Computed values

DFT-PBEsol run on HgZnTe2 (P3m1, #156) finished: average volume per atom = 31.2 Å³/atom
MACE-MPA-0 (machine-learned potential) run on HfZrTi4N6 (Cm) finished: average volume per atom = 10.5 Å³/atom
hybrid DFT (HSE06) run on ZnSiSbAs (I212121, #24) finished: average volume per atom = 24.5 Å³/atom
r2SCAN+D3(BJ) run on AlGa5Te6 (Cm, #8) finished: average volume per atom = 30.6 Å³/atom
DFT-PBEsol run on Zr3SnO8 (P-43m, #215) finished: average volume per atom = 11.0 Å³/atom
PET-OMat-S (machine-learned potential) run on Ni8InAu3Zn4 (Immm, #71) finished: average volume per atom = 13.4 Å³/atom
DFT (r2SCAN) run on Cd2ZnSe3 (P3m1, #156) finished: average volume per atom = 26.7 Å³/atom
DFT (r2SCAN) run on cubic BaMoO3 finished: average volume per atom = 13.2 Å³/atom
DFT-PBEsol run on Ni3Sn (Pmmn, #59) finished: average volume per atom = 12.4 Å³/atom; vs experiment: Ni3Sn (Fm-3m): volume = 13.37 Å³/atom (diffraction)
DFT (r2SCAN) run on NiIn2Te4 (C2, #5) finished: average volume per atom = 32.0 Å³/atom
SevenNet-0 (machine-learned potential) run on Hf3TiP4 (P3m1, #156) finished: average volume per atom = 17.5 Å³/atom
rev-vdW-DF2 run on ZrSe2I2 (P-1) finished: average volume per atom = 31.9 Å³/atom
r2SCAN+D3(BJ) run on RbMo3Se3 (P63/m, #176) finished: average volume per atom = 23.6 Å³/atom
MACE-MPA-0 (machine-learned potential) run on Sr2CaAu2 (P4/mbm, #127) finished: average volume per atom = 31.4 Å³/atom
rVV10 run on ScInS3 (Cmc21, #36) finished: average volume per atom = 23.8 Å³/atom
HSE06+D3 run on ZrPt2Se5Te (Cm, #8) finished: average volume per atom = 24.3 Å³/atom